monoclinic Co3V4LuO12 (space group No. 12); DFT-r2SCAN; largest spin moment on one atom: 2.590 μB
tetragonal MnBaPSb (space group No. 139); TPSS; largest spin moment on one atom: 3.377 μB
tetragonal manganese gallium selenide (space group No. 121); DFT-PBE (remark: not the ground state); largest spin moment on one atom: 4.206 μB; vs experimental value: MnGa2Se4 (I-4): ordered moment = 4.8 μB (for Mn, neutron powder diffraction at 4.2 and 3 K)
monoclinic Fe3Mn5Li4O16 (space group No. 8); DFT-r2SCAN; largest spin moment on one atom: 4.130 μB
orthorhombic CrTiO4 (space group No. 31); optB86b-vdW+U; largest spin moment on one atom: 2.288 μB
rutile NiF2 (space group P42/mnm); DFT-PBE; largest spin moment on one atom: 1.705 μB; vs experimental value: ordered moment = 2 μB (rutile, for Ni)
tetragonal strontium nickel tungstate; PBE+U; largest spin moment on one atom: 1.800 μB; vs experimental value: ordered moment = 1.9 μB (tetragonal B-site ordered double perovskite, for Ni, 1.5 K, neutron powder diffraction)
tetragonal CuPb2TeO6 (space group No. 87); DFT-PBEsol; largest spin moment on one atom: 0.587 μB
cubic TiNi4SiO8 (space group No. 216), +1.6% uniaxial strain along [001]; DFT-PBE; largest spin moment on one atom: 1.542 μB
tetragonal MnRuBa3O7 (space group No. 107); PBE+U; largest spin moment on one atom: 3.730 μB
tetragonal GaTiLa2O6 (space group No. 123), at 5 GPa; DFT-HSE06; largest spin moment on one atom: 0.492 μB
CoSO4 (space group Cmcm), at 3 GPa; DFT-PBE; largest spin moment on one atom: 2.487 μB; vs experimental value: CoSO4 (CrVO4 type, Cmcm) at ambient pressure: ordered moment = 3.3 μB (for Co)
NiAs-type manganese telluride, -3% biaxial strain in the (0001) plane, other dimensions held; SCAN; largest spin moment on one atom: 4.080 μB; vs experimental value: unstrained MnTe (NiAs type, P63/mmc): ordered moment = 5 μB (for Mn)
clinopyroxene FeCaSi2O6, -0.75% uniaxial strain along [001]; PBEsol+U; largest spin moment on one atom: 3.679 μB
orthorhombic Ir7Fe5B3 (space group No. 51); DFT-PBE; largest spin moment on one atom: 2.970 μB
Nb2Ni3Si (space group P63/mmc); DFT-PBE; largest spin moment on one atom: 0.050 μB
LiVNbO4 (space group P4322); DFT-r2SCAN; largest spin moment on one atom: 2.500 μB
tetragonal Ti2SrEuO6 (space group No. 121), +2% biaxial strain in the (100) plane; DFT-PBEsol; largest spin moment on one atom: 6.433 μB; energy relative to the unstrained cell: 9.903 meV/atom; mean in-plane stress, positive in tension: 6.870 GPa
trigonal FePdLiF6 (space group No. 163); PBE+U; largest spin moment on one atom: 4.370 μB
monoclinic Pt7Mn2K4 (space group No. 12); DFT-PBE; largest spin moment on one atom: 3.280 μB
cubic MnRbBO3 (space group No. 198); PBE+U; largest spin moment on one atom: 4.620 μB
cubic PbVCs2Cl6 (space group No. 225), on the lattice of Cs2VPbBr6; revPBE; largest spin moment on one atom: 2.930 μB
IrMn (space group P4/mmm), -3% uniaxial strain along [110]; DFT (LDA) (remark: doubtful); largest spin moment on one atom: 0.690 μB; energy relative to the unstrained cell: 14.50 meV/atom
orthorhombic Mn2SeSO8 (space group No. 38), spins ferromagnetic; DFT-PBEsol; largest spin moment on one atom: 4.805 μB